Benchmark for NH4YbP2O7 (P21/c)

Volume: calculated: r²SCAN 11.45 Å³/atom | lab: 11.53 Å³/atom (120 K, diffraction)